Q: What does DFT-HSE06 give for Ca2Hf3O8 [C2/m]?
A: The computed minimum vertical gap between the valence and conduction bands is 5.96 eV.

Task: estimate the HSE06 with 17% exact exchange result for SrNi4O8 [R-3m, rhombohedral] (share: 17).
Answer: HSE06 bandgap (17% HF exchange) 1.04 eV

Task: estimate the DFT-r2SCAN result for Y2Zn2Te [P-6m2, hexagonal].
Answer: net magnetic moment μ 0.00 μB per atom

Q: What does DFT-r2SCAN give for the Fe5Si3(0001) surface [P6_3/mcm, hexagonal] (remark: on (0001), next to Fe and Si)?
A: The N2 dissociation barrier relative to the adsorbed molecule at the r2SCAN level is 2.33 eV, the N2 dissociation barrier starting from the gas-phase molecule at the r2SCAN level is 1.49 eV and the r2SCAN saddle-point energy for N2 dissociation is 1.492 eV.

Q: What does DFT-r2SCAN give for the (211) surface of V2TcOs [Fm-3m]?
A: The work function is 4.14 eV.

Task: estimate the DFT-r2SCAN result for the quadruple perovskite SrCu3Ru4O12(100) surface.
Answer: surface energy per unit area 1.41 J m⁻²

Measurements on YAl2Ge2 (P-3m1) find a volume of 20.52 Å³/atom (diffraction).
Q: What does DFT-r2SCAN give for YAl2Ge2 [P-3m1, trigonal]?
A: The atomic volume is 20.7 A^3/atom.

Q: What does DFT-r2SCAN give for the Ba3Pt2Sb3(11-21) surface [P-62m, hexagonal] (slab: large)?
A: The r²SCAN adsorption energy of OH is -1.20 eV, the r²SCAN adsorption energy of OOH is 1.73 eV and the adsorption energy of OH relative to that of OOH at the r²SCAN level is -2.929 eV.

Q: What does DFT-r2SCAN give for Zr7TaO16 [P1, triclinic]?
A: The formation enthalpy is -3.59 eV per atom.

Task: estimate the DFT-PBEsol result for the Li2Cu3Ga(01-12) surface [R-3m, rhombohedral].
Answer: surface energy per unit area 1.07 J m⁻²

Q: What does DFT-r2SCAN give for Zn2InSbO6 [R3]?
A: The formation enthalpy is -1.65 eV per atom.

Q: What does DFT-r2SCAN give for ThGeTe [I4/mmm]?
A: The bulk modulus K is 78 GPa.

Task: estimate the DFT-r2SCAN result for the NbRe(131) surface [Cmmm, orthorhombic].
Answer: work function 4.02 eV

Q: What does r2SCAN+rVV10 give for Cs3CuS2 [R-3c, rhombohedral]?
A: The formation enthalpy is -1.10 eV per atom.

Task: estimate the DFT-r2SCAN result for Sc3AuN [Imma, orthorhombic].
Answer: computed bandgap energy 0.00 eV

As measured, PbBi2Se4 (R-3m) has a band gap of 0.32 eV.
Q: What does HSE06+D3 give for PbBi2Se4 [R-3m, rhombohedral]?
A: The computed bandgap energy is 0.70 eV.

Task: estimate the the study of a defect (r2SCAN, against HSE06's band edges) result for interstitial Mg in Si2ON2 [Cmc21].
Answer: mid-gap defect formation energy in the most favourable chemical-potential limit 2.63 eV and interstitial formation energy at mid-gap (elemental reference) 1.19 eV

Q: What does derived from HSE06, and from the study of doping limits (r2SCAN+rVV10, against HSE06's band edges) give for ZnIn2GeN4 [I-42m]?
A: The Fermi energy range ΔE_F between the two doping limits is 1.49 eV.

Task: estimate the DFT-r2SCAN result for the Ti3Cu4Al2(10-10) surface [P-3m1, trigonal].
Answer: work function 4.00 eV

Task: estimate the DFT-r2SCAN result for the Cu16InAl15Se16S16(10-1) surface [C2, monoclinic].
Answer: surface energy per unit area 0.89 J m⁻²

Q: What does DFT-r2SCAN give for ZnWN2 [P63/mmc]?
A: The crystallographic density D_x is 11.71 g/cc, the ΔE vs. competing phases is 35 meV atom⁻¹ and the cohesive energy per atom is 5.17 eV per atom.

Q: What does r2SCAN+rVV10 give for the (001) surface of Ti4SiC2 [Cmcm]?
A: The surface energy per unit area is 2.54 J m⁻².

Q: What does DD-r2SCANH with spin-orbit coupling give for defect chalcopyrite ZnGa2Te4 [I-4]?
A: The difference between the lowest direct and fundamental band gaps (E_dir − E_g) in DD-r2SCANH is 0.21 eV.

Q: What does r2SCAN+rVV10 give for the scheelite-type NaLaW2O8(112) surface [I-4, tetragonal]?
A: The semilocal ionization energy is 7.92 eV and the χ (semilocal DFT) is 3.22 eV.